[LAK] shandite Sn₂Co₃S₂: lattice constant a = 5.546 angstrom, unit-cell edge length c = 13.728 angstrom [measured: a = 5.361 Å (rhombohedral, 180 K)]
[rev-vdW-DF2] PdAg₂O₂ (space group Immm, orthorhombic): lattice constant a = 3.013 angstrom, cell parameter along the b axis = 4.554 angstrom, unit-cell edge length c = 10.002 angstrom [measured: a = 3.008, b = 4.555, c = 9.898 Å (diffraction, on the paper's own axes)]
[PBE+D3] CrS (space group C2/c, monoclinic) (remark: D3 may have made this false): lattice constant a = 3.717 angstrom, cell parameter along the b axis = 5.712 angstrom, unit-cell edge length c = 6.093 angstrom, angle between the a and c axes = 100.50 °
[RPBE] ZnCs₂Ge₃Se₈ (space group P2₁2₁2₁, orthorhombic) (remark: it relaxed far from the starting structure): lattice constant a = 7.889 angstrom, cell parameter along the b axis = 14.972 angstrom, unit-cell edge length c = 18.385 angstrom [measured: a = 7.576, b = 12.619, c = 17.654 Å (293 K, diffraction, on the paper's own axes)]